Crystal & Space group & Case & Method & Result & lab value \\
\hline
AgPtAu2 & P-6m2 & - & MACE-MPA-0 (machine-learned potential) & bulk modulus 136 GPa & - \\
InGaSb2 & P3m1 & - & MACE-MPA-0+D3(BJ) (machine-learned potential) & formation energy -0.1 eV per atom & - \\
NiAs-type CrSb & P63/mmc & +1% uniaxial strain along [11-20] & PET-OMat-S (machine-learned potential) & volume 21 Å³ per atom & unstrained CrSb (P63/mmc): volume 19.88 Å³/atom (diffraction) \\
ordered Mg0.5Zn0.5O & R-3m & (0001) in-plane biaxial strain of -1% & DFT-PBEsol & strain normal to the (0001) plane 0.625 % & - \\
W2NbCN2 & Pm & - & DFT-PBEsol & density of states within about 0.2 eV of the Fermi level 0.344 states/eV per atom & - \\
Li4CaN2 & I41/amd & (001) in-plane biaxial strain of +2.4% & DFT-PBEsol & strain normal to the (001) plane -1.109 % & - \\
TiWO5 & Pmn21 & - & DFT (r2SCAN) & longest distance from Ti to its first shell of neighbours 1.704 Å & - \\
Y2OTe2 & P-6m2 & -2% uniaxial strain parallel to [0001] & GW (G0W0@PBE) & calculated band gap 1.3 eV & - \\